Calculated properties

GGA-PBE predicts that bromine on the chlorine site (BrCl) (site 1 of 3) in monoclinic sodium silver chloride (Na3Ag2Cl5) [C2/m] (1 in 15) has a substitution energy E_sub of 0.41 eV. HSE06+D4 predicts that the (110) surface of SrCaSbI [P4/mmm] (9.9 Å film) has a calculated E_g of 1.02 eV. GGA-PBE gives the (110) facet of cubic boron monoarsenide [F-43m] (5.1 Å film) (remark: doubtful: it includes the strain energy of another functional's geometry) a specific surface energy of 1.50 J/m². GGA-PBE predicts that the (0001) facet of alpha-quartz beryllium difluoride [P3121] (7.0 Å film) has an IP of 8.94 eV. GGA-PBE gives the neutral sulfur vacancy (VS) (site 3 of 3) in rhombohedral TiSn3S7Te [R3m] (24-atom cell) an average displacement of first-nearest-neighbor atoms away from the defect site of 0.205 Å and a largest host-atom relaxation distance of 0.207 Å. WC gives the (10-10) facet of wurtzite zinc telluride [P63mc] (15.1 Å film) an electron affinity χ of 3.81 eV. Measurements on ZnTe (zincblende, F-43m) find an electron affinity of 3.53 eV (300 K). EAM (force field) gives L10 CuNi [P4/mmm] a cell volume per atom of 11.6 Å³/atom. GGA-PBEsol gives cubic barium zirconium titanium oxide (Ba2ZrTiO6) [Fm-3m] a formation energy per atom of -3.31 eV per atom. DFT-LDA predicts that rhombohedral Al2TeSe [R3m] has a cell volume per atom of 26.9 Å³/atom. HSE06@PBE gives the (110) facet of orthorhombic gallium(III) phosphate [C2221] (9.9 Å film) a calculated E_g of 5.81 eV. Experiment gives bulk GaPO4 (P3121) a band gap of 7.1 eV. revPBE gives a slab cut parallel to the (100) plane of hafnium titanium silicide (HfTiSi2) (about 7 Å thick (on the ordered crystal's own axes), with Ta for the outermost Ti) an electronic density of states near the Fermi level (within about 0.2 eV) of 0.609 states/eV per atom. r²SCAN+SOC predicts that a neutral Ge vacancy in La4InSnGe4 [P4/m] (30-atom cell, from the pure elements) (remark: doubtful: it includes the strain energy of another functional's geometry) has a ΔE_f of 1.42 eV. AM05 predicts that the neutral selenium vacancy (VSe) in orthorhombic GeSc2SeTe3 [Imm2] (35-atom cell) (remark: doubtful: the moment doesn't fit the electron count, so bands are partly filled on this k-mesh) has a M_tot per cell of 0.578 μ_B and a maximum spin magnetic moment on a single atom of 0.110 μ_B. PET-OMAD-S (machine-learned potential) predicts that monoclinic indium gallium aluminum arsenide (InGa2AlAs4) [Cm] has a cell volume per atom of 24.1 Å³/atom. MACE-MPA-0 (machine-learned potential) gives Si substituting for Al in Ti6InAlC2 [P4/mmm] (1 in 4) a substitution energy E_sub of -0.33 eV. HSE06@PBE gives the neutral tellurium vacancy (VTe) in wurtzite magnesium telluride (under -0.5% of biaxial strain in the (0001) plane, 36-atom cell) a calculated maximum gap around the Fermi energy of 1.994 eV and a calculated electronic gap between occupied and empty levels of 1.994 eV. As measured, undoped MgTe (β, wurtzite, P63mc) has a band gap of 3.49 eV (direct).